Simulation summary

When RaPd(SeO3)2 (C2/c) is calculated with r²SCAN, the atomic volume is 18.0 A^3/atom. We ran r²SCAN on K2Ti2O3Se2 (C2/m, no. 12) and found that its atomic volume is 20.3 A^3/atom. When PdZn5 (P-62m, no. 189) is calculated with r²SCAN, the atomic volume is 13.9 A^3/atom. When ordered Zr0.5Ti0.5Pd7 (P4/mmm, no. 123) is calculated with r²SCAN, the atomic volume is 15.2 A^3/atom. We ran r²SCAN on Rh3Cu5 (Cmmm, no. 65) and found that its atomic volume is 12.5 A^3/atom. We ran r2SCAN+U on CoRh2TeO8 (Cmmm) and found that its atomic volume is 10.7 A^3/atom. When MgCrF5 (P212121) is calculated with r2SCAN+U, the atomic volume is 11.4 A^3/atom. We ran r²SCAN on La3Ni8In (R3m, no. 160) and found that its atomic volume is 15.7 A^3/atom. We ran r²SCAN on MnNiRuAl (F-43m, no. 216) and found that its atomic volume is 12.7 A^3/atom. We ran r2SCAN+U on Mn4O3F5 (Imm2, no. 44) and found that its atomic volume is 11.5 A^3/atom. We ran r2SCAN+rVV10 on Fr2NaHoCl6 (Fm-3m, no. 225) and found that its atomic volume is 30.4 A^3/atom. When La2SiTe (R-3m) is calculated with r2SCAN+rVV10, the atomic volume is 32.4 A^3/atom. When NaTl3(SeO4)2 (P-3m1, no. 164) is calculated with r²SCAN, the atomic volume is 17.0 A^3/atom. Experimentally, CuCrO2 (R-3m) has a volume of 10.91 Å³/atom (diffraction). We ran r2SCAN+U on mcconnellite (CuCrO2) and found that its atomic volume is 10.9 A^3/atom. When Sc3NS2 (Immm) is calculated with r²SCAN, the atomic volume is 15.6 A^3/atom. We ran r²SCAN on ScHfAu2Ga2 (P-6m2, no. 187) and found that its atomic volume is 18.3 A^3/atom. We ran r2SCAN+rVV10 on GaAl3Sb4 (P-43m) and found that its atomic volume is 29.0 A^3/atom. We ran r²SCAN on Mg2ZnSi2 (P-1, no. 2) and found that its atomic volume is 17.8 A^3/atom. We ran r²SCAN on Zr3Pd2Zn4 (Cccm, no. 66) and found that its atomic volume is 16.6 A^3/atom. When Sr4GeBi (C2/c) is calculated with r²SCAN, the atomic volume is 39.0 A^3/atom. We ran r2SCAN+U on Ba2MnO4 (Pnma) and found that its atomic volume is 16.6 A^3/atom. We ran r²SCAN on Zn3Ga (P21/m, no. 11) and found that its atomic volume is 15.6 A^3/atom. We ran r²SCAN on Fe3GaN (R-3m, no. 166) and found that its atomic volume is 11.1 A^3/atom. When C21H15N3O (P-1, no. 2) is calculated with r2SCAN+rVV10, the atomic volume is 9.3 A^3/atom.